Sc6Mn3Ni6RuGa2 [C2/m, #12]
functional: DFT-r2SCAN
B_0: 122 GPa

SrLa2GeO6 [Pna21, #33], without spin polarization
functional: r2SCAN+U
density: 6.55 g cm⁻³

IrSbTe [P213, #198]
functional: DFT-r2SCAN
V/N: 22.3 A^3/atom

InZr2TiN5 [Pnma]
functional: DFT-r2SCAN
formation energy: -1.29 eV per atom

LaBiFe2O6 [R3, #146]
functional: DFT-HSE06
calculated minimum direct band gap: 3.44 eV
density: 7.53 g cm⁻³
signed distance to the hull of all other phases (positive above): 27 meV atom⁻¹
measured: LaBiFe2O6 (orthorhombic perovskite, Pnma): band gap = 2.17 eV (ceramic, UV-Vis-NIR diffuse reflectance)

Hf2Si3Bi2 [P1]
functional: r2SCAN+rVV10
V/N: 22.1 A^3/atom

GaAlZrO5 [P21/c, #14], without spin polarization
functional: r2SCAN+U
density: 5.51 g cm⁻³

FeSi2O6 [C2]
functional: r2SCAN+U
density: 2.83 g cm⁻³
signed distance to the hull of all other phases (positive above): 203 meV atom⁻¹

AgPt2S3 [C2/m, #12]
functional: G₀W₀@r2SCAN
smallest direct quasiparticle gap from G0W0 on top of r2SCAN: 0.65 eV
r2SCAN-based G0W0 direct–fundamental gap difference: 0.15 eV

Ba5(BO3)3Cl [C2221, #20]
functional: DD-RSH-CAM with spin-orbit coupling
calculated lowest direct band-to-band transition energy minus band gap in DD-RSH-CAM: 0.11 eV

Co3Cu5 [R-3m], (01-18) surface
functional: DFT-PBEsol
surface energy σ: 1.97 J/m²

Ba3PbPo3Te [Pm-3m, #221]
functional: r2SCAN+rVV10
V/N: 43.0 A^3/atom